DFT results

At the vdW-DF-C09 level, neutral v_Ti (site 1 of 2) in TiWN2 (Cm) (24-site supercell) (remark: doubtful) shows a density of states N(E) averaged over approximately EF ± 0.4 eV of 0.246 states/eV per atom. At the SCAN level, a neutral Pb vacancy (next to 10 Pb and 2 Sb) in Pb5Sb (R32) (24-atom cell, Pb-rich) (remark: doubtful: it includes the strain energy of another functional's geometry) shows an E_f of 0.18 eV. At the PW91 level, a sheet of V2SnPtS4Se4 shows a density of states N(E) averaged over approximately EF ± 0.4 eV of 0.525 states/eV per atom, a spin polarization near EF of 71.20 % and a highest spin magnetic moment among all atomic sites of 1.099 μB. According to r2SCANh, neutral v_S (site 1 of 3) in Pb2Sn4S3Se3 (Pm) (24-site supercell) has a computed width of the largest electronic gap close to EF of 0.870 eV and a computed HOMO-LUMO gap of 0.870 eV. At the GGA-PBE level, the (10-10) facet of anti-CdI2-type Ti2O (P-3m1) (film thickness 15.5 Å) shows a density of states N(E) averaged over approximately EF ± 0.2 eV of 0.939 states/eV per atom. At the GGA-PBE level, the (10-10) facet of AgLiCl2 (R-3m) (film thickness 6.4 Å) (remark: doubtful: it includes the strain energy of another functional's geometry) shows a surface formation energy of 0.32 J m-2. According to HSE06@PBE, the (11-20) facet of InGaN2 (P3m1) (film thickness 8.4 Å) has a computed band-gap energy of 1.70 eV. Measurements on In0.5Ga0.5N (alloy, wurtzite, P63mc) find a band gap of 1.75 eV (film, 295 K, optical absorption). At the r2SCAN+D3(BJ)-ATM level, the (110) surface of ScAlN2 (P4/mmm) (10.7 Å film) shows an ionization energy of 3.74 eV.